FeGe<sub>2</sub>F<sub>6</sub> (space group P-1) | r2SCAN+rVV10 (remark: doubtful: it includes the strain energy of another functional's geometry) | formation energy: -2.27 eV/atom
Ir<sub>2</sub>SrB<sub>2</sub> (space group Fddd) | PET-OMat-S (machine-learned potential) | volume: 15.6 Å³/atom; vs expt.: volume = 15.19 Å³/atom (diffraction)
Ca2MgZnN (space group P4/mmm) | optB86b-vdW | density of states within about 0.2 eV of the Fermi level: 0.587 states/eV per atom
Mn<sub>6</sub>PdFe<sub>2</sub> (space group C2/m) | GGA-PBEsol (remark: not the ground state; doubtful) | density of states within about 0.2 eV of the Fermi level: 1.208 states/eV per atom | spin polarisation near the Fermi level: 1.92 % | largest spin moment on one atom: 1.973 μB